Simulation summary

[DFT (r2SCAN)] GaNb4S8 (space group No. 216): volume = 19 Å³/atom [experiment: volume = 19.14 Å³/atom (293 K, diffraction)]
[DFT (r2SCAN)] Ba3Ti2O7 (space group Imm2), -3% biaxial strain in the (010) plane: volume = 14 Å³/atom
[DFT (PBEsol)] Cl5Fr4IK2 (space group No. 164), under 4 GPa: volume = 34 Å³/atom
[DFT-LDA] BaO3Ta (space group No. 221): volume = 13 Å³/atom
[DFT (r2SCAN)] Be2Hg2MgTe5 (space group No. 160): volume = 30 Å³/atom
[DFT (PBEsol)] Bi2CaTl2 (space group No. 194): volume = 35 Å³/atom
[DFT (PBEsol)] TiAg5 (space group P4/mmm): volume = 17 Å³/atom
[DFT (r2SCAN)] Au4V (space group No. 12), biaxial ε_∥ = -2.4%, (001) plane: volume = 17 Å³/atom